arsenolite (As4O6) (Fd-3m, cubic) was studied in r2SCAN, of the electrons alone, at long wavelengths, where its index of refraction equals 1.716 and its double refraction equals 0.000. In the lab, it shows a refractive index of 1.755 (cubic (arsenolite), single crystal, at 589 nm). In the lab, As4O6 (claudetite, P21/c) shows a size of the birefringence of 0.14 (greatest minus least index).

Within r2SCAN+rVV10, ordered Hg0.5Zn0.5Te (P-4m2, tetragonal) is found to have a computed band gap of 0.51 eV.

HoNiB4 (I4/mmm, tetragonal) was studied in r²SCAN, where its phonon-limited resistivity at 300 K along the most conductive direction (r2SCAN) equals 30.21 μΩ-cm, its ρ_max/ρ_min over crystal directions in r2SCAN equals 1.1, its r2SCAN electron-phonon resistivity at 77 K in the Ziman approximation equals 2.70 μΩ-cm, its temperature coefficient of the phonon-limited resistivity at 300 K equals 0.486 % per K, its r2SCAN Drude scattering time τ at 300 K equals 18.9 fs and its Drude plasma frequency calculated with r2SCAN equals 2.84 eV.

Within r²SCAN, ZrPd3 (Pm-3m, cubic) is found to have a formation energy from the elements of -0.82 eV per atom. Measurements on ZrPd3 (P63/mmc) find a formation enthalpy of -337.6 kJ/mol (powder, direct synthesis calorimetry).